{"compound": "Ti6Fe5Al", "space_group": "#71", "system": "P = 4 GPa", "method": "DFT (PBEsol)", "V/N [A^3/atom]": 13}
{"compound": "TaNb2MoCo8", "space_group": "P3m1", "system": "at 2.5 GPa", "method": "DFT (r2SCAN)", "remark": "doubtful", "V/N [A^3/atom]": 13}
{"compound": "BeCN2", "space_group": "#122", "system": "under biaxial strain of -0.75% in the (001) plane", "method": "DFT (r2SCAN)", "V/N [A^3/atom]": 9}
{"compound": "YRu2Zn3", "space_group": "#191", "method": "hybrid DFT (HSE06)", "V/N [A^3/atom]": 17}
{"compound": "ScFeGe", "space_group": "#139", "system": "FM", "method": "DFT (PBEsol)", "V/N [A^3/atom]": 16}
{"compound": "laitakarite (Bi4Se3)", "system": "under biaxial strain of +2% in the (10-10) plane", "method": "GFN1-xTB (tight binding)", "V/N [A^3/atom]": 28, "experimental value": "unstrained Bi4Se3 (R-3m): volume = 30.08 Å³/atom (diffraction)"}
{"compound": "CS2", "space_group": "#136", "method": "rVV10", "V/N [A^3/atom]": 26}
{"compound": "rock salt HgSe", "method": "DFT (LDA)", "V/N [A^3/atom]": 22, "experimental value": "HgSe (F-43m): volume = 28.07 Å³/atom (diffraction)"}
{"compound": "Zr3TiO", "space_group": "#221", "method": "N12", "V/N [A^3/atom]": 17}
{"compound": "MoRuCo", "space_group": "#38", "system": "under biaxial strain of -1% in the (001) plane", "method": "DFT (r2SCAN)", "V/N [A^3/atom]": 13}
{"compound": "In2GaBN4", "space_group": "#160", "method": "PET-OMAD-S (machine-learned potential)", "V/N [A^3/atom]": 12}
{"compound": "Zr4Ti2VBi", "space_group": "Amm2", "method": "r2SCAN+SOC", "V/N [A^3/atom]": 21}
{"compound": "IF5", "space_group": "#36", "system": "P = 3 GPa", "method": "r2SCAN+D3(BJ)", "V/N [A^3/atom]": 14, "experimental value": "IF5 (C2/c) at ambient pressure: volume = 15.91 Å³/atom (diffraction)"}
{"compound": "Sn3Ge2Si7", "space_group": "#8", "method": "PET-OMat-S (machine-learned potential)", "V/N [A^3/atom]": 24}
{"compound": "CrPd2Au6", "space_group": "C2/m", "method": "DFT (PBEsol)", "V/N [A^3/atom]": 16}
{"compound": "Ba2AlBi5", "space_group": "#107", "method": "PET-OMat-S (machine-learned potential)", "V/N [A^3/atom]": 35}